DFT results

| Formula | Symmetry | Case | Method | Remark | Result | experiment |
|---|---|---|---|---|---|---|
| ordered Na0.5Li0.5O4Cl | Amm2 | - | PET-OMat-S (machine-learned potential) | - | volume per atom 13.7 A^3/atom | - |
| B2PN | - | sheet, uniaxial Δa/a0 = -0.8%, with a the shortest lattice vector | GGA-PBE | - | electron affinity (EA) 3.15 eV | - |
| Ga2SeS | - | sheet | r²SCAN | doubtful | ionisation energy 6.16 eV | - |
| cubic BaSnO3 | Pm-3m | -1% biaxial strain in the (111) plane | GGA-PBEsol | - | strain energy Es 2.962 meV per atom; mean in-plane stress σ∥ (positive = tensile) -3.266 GPa | - |
| Ruddlesden-Popper Ba2SnO4 | I4/mmm | +1.5% biaxial strain in the (110) plane | BLYP | - | volume per atom 18.3 A^3/atom | unstrained Ba2SnO4 (I4/mmm): volume 16.17 Å³/atom (diffraction) |
| Sc2Ge2Se5 | P-3m1 | - | DFT-LDA | - | calculated minimum direct band gap 0.626 eV | - |
| ordered Sn0.75Si0.25C | P-43m | - | GGA-PBE | - | electron effective mass 0.87 m_0 | - |
| niobium molybdenum nitride Nb5MoN6 | Amm2 | -1% strain applied along the [010] axis | rev-vdW-DF2 | - | calculated bandgap 0.00 eV | - |
| MnBi2S2Te2 | - | sheet | HSE | doubtful | ionisation energy 4.77 eV | - |
| intermetallic Pt3Fe2Ni | Pmm2 | at the lattice parameters of Mn3Fe2Ni | GGA-PBEsol | - | mean nearest-neighbour (NN) spacing 2.354 Å; mean bond length between the Pt site and its 12 nearest neighbours 2.470 Å | - |
| NaReO4 | I41/amd | - | PBE0 | - | calculated bandgap 6.24 eV | - |
| LaBiAl2O6 | I-42m | on the lattice of LaYAl2O6 | HSE | - | calculated bandgap 3.77 eV | - |
| ordered CdS0.75Se0.25 | R3m | under biaxial strain of +1% in the (0001) plane | GGA-PBE | - | unit-cell parameter a 4.283 Å; c 82.52 Å; density 4.750 g/cm³; mean nearest-neighbour (NN) spacing 2.586 Å; shortest S–neighbor distance in the first coordination shell 2.568 Å; distance from sulfur to the furthest atom in its first coordination sphere 2.597 Å | - |
| ordered Ba0.5Sr0.5TiO3 | P4/mmm | - | GLLB-SC | - | calculated minimum direct band gap 3.979 eV | Ba0.5Sr0.5TiO3 (alloy, Pm-3m): smallest direct gap 3.96 eV (film, optical transmittance) |
| ordered WSe0.5Te1.5 | P3m1 | - | HSEsol | - | calculated bandgap 1.13 eV | - |
| PTeAsSe2 | - | sheet | GGA-PBE | doubtful: the gap is so narrow that the bands may be crossed or inverted | calculated bandgap 0.05 eV | - |